When CoPtOSe(11-20) [R3m] (film 4.6 angstroms in thickness) is calculated with PBEsol, the WF is 5.04 eV.

When the (11-20) surface of Zn2SeTe [R3m] (4.2 Å film) is calculated with PBE, the EA is 3.27 eV.

We ran PBE on B2 ruthenium monoaluminide and found that its V/N is 13.6 Å³ per atom. Experiment gives RuAl (Pm-3m) a volume of 13.39 Å³/atom (diffraction).

We ran PBE on a two-dimensional crystal of rhombohedral chromic bromide (N = 2 layers) and found that its total magnetic moment per atom is 0.75 μB per atom.

When PdPtSi2(100) [Pmn21] (film 10.6 angstroms in thickness) is calculated with PBE, the density of electronic states g(E) within roughly 0.2 eV on either side of the Fermi level is 0.332 states/eV per atom.

When the (10-10) surface of SnGe [P63mc] (11.2 Å film, hydrogen-capped) is calculated with LDA, the EA is 4.18 eV.

When common salt (NaCl) is calculated with TPSS, the speed of sound (longitudinal, polycrystalline) is 4.327 km/s, the transverse acoustic velocity vT in polycrystalline form is 2.550 km/s and the θD from the mean sound velocity is 296.1 K. When NaCl (Fm-3m) is measured, the longitudinal speed of sound is 4.6 km/s (halite), the transverse speed of sound is 2.61 km/s (300 K, isotropic average from single-crystal constants) and the Debye temperature is 308 K (calorimetric).

When ilmenite-type ZnSnO3 [R-3] is calculated with PBE+D3(BJ), the V/N is 11.6 Å³ per atom.

When Al3P2As(100) [Imm2] (film 7.8 angstroms in thickness) is calculated with PBEsol, the computed VBM–CBM gap is 1.21 eV.

When a neutral vacancy on the phosphorus sublattice (next to 2 Al and 2 Ga) in Al2GaIn2P5 [Cm] (calculated in a cell of 30 atoms) is calculated with PBE, the average displacement of first-nearest-neighbor atoms away from the defect site is -0.113 angstrom and the maximum host-atom displacement is 0.402 angstrom.

When a two-dimensional crystal of Sn2ZrS6 [C2/m] (layer number N = 1) is calculated with HSE06@PBE, the EA is 5.30 eV.

We ran PBEsol+D3(BJ) on the (11-20) surface plane of magnesium silicon arsenide (MgSiAs2) [P3m1] (film 8.0 angstroms in thickness) (remark: doubtful: it includes the strain energy of another functional's geometry) and found that its surface energy σ is 0.60 J m-2.

When the (11-20) surface plane of zinc germanium dinitride (ZnGeN2) [R3m] (film 4.8 angstroms in thickness) is calculated with BLYP, the EA is 4.73 eV.

When a two-dimensional crystal of Janus SnSSe (N = 2 layers) is calculated with HSE06, the computed VBM–CBM gap is 1.49 eV. Experimentally, SnSSe (alloy, P-3m1) has a band gap of 1.59 eV (nanostructure, diffuse reflectance).

When WZrHfN3 [Imm2] is calculated with PBE, the a-axis length is 3.162 angstrom, the b is 4.470 angstrom, the unit cell dimension c is 9.646 angstrom, the mass per unit volume is 12.07 g/cc, the mean NN distance is 2.199 angstrom and the min. internuclear distance is 2.166 angstrom.

When MgCdTe2(11-20) [P3m1] (film 7.0 angstroms in thickness) is calculated with HSE06@PBE, the computed minimum direct energy gap is 2.793 eV.

When a neutral selenium-on-tin antisite in Pt2SnSe6 [R-3] (36 atoms per supercell, pure elements as reference) is calculated with PET-MAD-S 1.6 (machine-learned potential) (remark: doubtful: it includes the strain energy of another functional's geometry), the formation energy E_f is 1.91 eV.

When VTaO5(010) [P21/m] (film 9.3 angstroms in thickness) is calculated with PBEsol, the VBM depth below vacuum is 6.37 eV.

We ran r2SCAN on HgCdSeTe(11-20) [P3m1] (film 8.8 angstroms in thickness) and found that its EA is 4.21 eV.

When TiTa [Cmmm] is calculated with PBEsol, the density of electronic states g(E) within roughly 0.2 eV on either side of the Fermi level is 1.721 states/eV per atom and the average electron speed at the Fermi level is 3.653 10⁵ m/s.

We ran LDA on Nb4Li3KO12 [R3] and found that its V/N is 11.0 Å³ per atom.

When WAu [Pm-3m] is calculated with PBE, the density of electronic states g(E) within roughly 0.4 eV on either side of the Fermi level is 1.186 states/eV per atom and the enthalpy of mixing ΔH_mix with respect to pure Im-3m tungsten and Im-3m gold is 783.1 meV/atom.

We ran vdW-DF-cx on the (111) surface of Ti [Fm-3m] (14.2 Å film) and found that its WF is 4.60 eV. Measurements on Ti (P63/mmc) find a work function of 4.16 eV (thermionic).

We ran PBEsol on Ga2InAsSb2(11-20) [P3m1] (film 8.6 angstroms in thickness) and found that its VBM depth below vacuum is 4.69 eV.